Calculated properties

r²SCAN predicts that Ca2Pt2In (Immm) (element: H) has a mean binding energy of the H that fills it of 0.39 eV. r2SCAN+U+rVV10 predicts that Cl₅MgMn₃N (P2₁/m, No. 11) has a density of 3.29 g/cm³ and an energy above competing phases of 60 meV/atom. r2SCANh gives iron monoxide (FeO) (P4₂/mmc, No. 131) a calculated band gap of 0.83 eV. r2SCAN+rVV10 gives EuB2S4 (I422) a volume of 18.6 Å³/atom. In the lab, EuB2S4 (P21/c) shows a volume of 18.42 Å³/atom (diffraction). r²SCAN gives ReScZn (Cmcm, No. 63) a formation energy of -0.29 eV/atom. r²SCAN predicts that 12R-Ba₄O₁₂Ru₃Zr has a volume of 14.0 Å³/atom. PBE force theorem, Monte Carlo predicts that CoCsO₂ (P2₁2₁2₁, No. 19) (transition: Néel) has a Néel temperature by the force theorem of 484 K. In the lab, CoCsO2 (Cmce) shows a Néel temperature of 423.7 K (by muon-spin relaxation). r2SCAN+rVV10 gives ytterbium diiodide (YbI₂) (Pnma, No. 62) a formation energy of -1.61 eV/atom. r²SCAN predicts that Na3Li (Pm-3n) has a formation energy of 0.05 eV/atom. vdW-DF-cx predicts that Al₂ClFO₂ (P2₁/m, No. 11) has a formation energy of -2.93 eV/atom. GGA-PBE predicts that caesium hexafluoroplatinate(IV) (Cs₂PtF₆) (P3̄m1, No. 164) has a density of 5.20 g/cm³, an energy above competing phases of 12 meV/atom and a cohesive energy of 3.73 eV/atom. r2SCAN+U gives ScCrF5 (C2/c) a magnetic moment of 0.00 μB/atom. GGA-PBE predicts that Sc2TaGa2 (I41/amd) has a formation energy of -0.47 eV/atom. GGA-PBE gives AgAsK₂ (Cmcm, No. 63) a magnetic moment of 0.00 μB/atom. r²SCAN predicts that C₂LaW₂ (I4/mmm, No. 139) has a volume of 17.6 Å³/atom. r²SCAN gives uranium dinitride (UN₂) (I4₁/acd, No. 142) a magnetic moment of 0.00 μB/atom. r²SCAN predicts that Ra2BiPaO6 (I4/m) has a density of 9.10 g/cm³ and a cohesive energy of 5.78 eV/atom. DD-RSH-CAM with spin-orbit coupling gives cubic potassium hexabromotellurate(IV) (Fm3̄m, No. 225) a calculated band gap of 3.14 eV. When K2TeBr6 (P21/c) is measured, the optical gap is 2.17 eV (optical). r²SCAN gives Al₂CoZn (P4/mmm, No. 123) a volume of 13.0 Å³/atom. r²SCAN predicts that cesium metaniobate (CsNbO₃) (Pbcm, No. 57) has a formation energy of -2.62 eV/atom. GGA-PBE predicts that CaY3H5 (P4/nmm) has a volume of 16.4 Å³/atom. GGA-PBE gives Li₆MnSb₃ (I4̄m2, No. 119) a calculated band gap of 0.00 eV. r2SCAN+rVV10 predicts that CsCu₂Sc₃Te₆ (C2/m, No. 12) has a formation energy of -1.15 eV/atom. r²SCAN gives C₄MgSr (P4₂/nnm, No. 134) a formation energy of 0.14 eV/atom. r²SCAN gives AuGaLa (Imm2, No. 44) a magnetic moment of 0.00 μB/atom. r²SCAN gives NiSeSi (P2₁3, No. 198) a density of 5.96 g/cm³, an energy above competing phases of 230 meV/atom and a cohesive energy of 4.24 eV/atom. GGA-PBE predicts that Ca₄GdMg₄ (I4/mmm, No. 139) has a largest atomic moment of 7.18 μB, a magnetisation of 0.00 T, a size of the spin polarisation at Fermi level of 0.0 % and a lead of parallel spins over the best other order of -3 meV per magnetic atom. r2SCAN+U gives F₁₅Sc₃V₂ (Pmm2, No. 25) a magnetic moment of 0.00 μB/atom. r²SCAN gives GaRh₂Ta (Fm3̄m, No. 225) a magnetic moment of 0.14 μB/atom. r2SCANh predicts that O₄TeTh (P2₁/m, No. 11) has a calculated least direct gap of 4.25 eV, a density of 6.20 g/cm³ and an energy above competing phases of 119 meV/atom. r²SCAN predicts that K2NiF4-type Ba₂O₄Zr has a magnetic moment of 0.00 μB/atom. r2SCAN+rVV10 gives RbTaReO6 (Cm) a magnetic moment of 0.11 μB/atom.